Li23Sr6 (Fm-3m): calculated and measured properties

Volume
- calculated, r2SCAN: 28.7 Å³/atom
- expt.: 29.39 Å³/atom (diffraction)
- expt.: 28.40 Å³/atom (diffraction)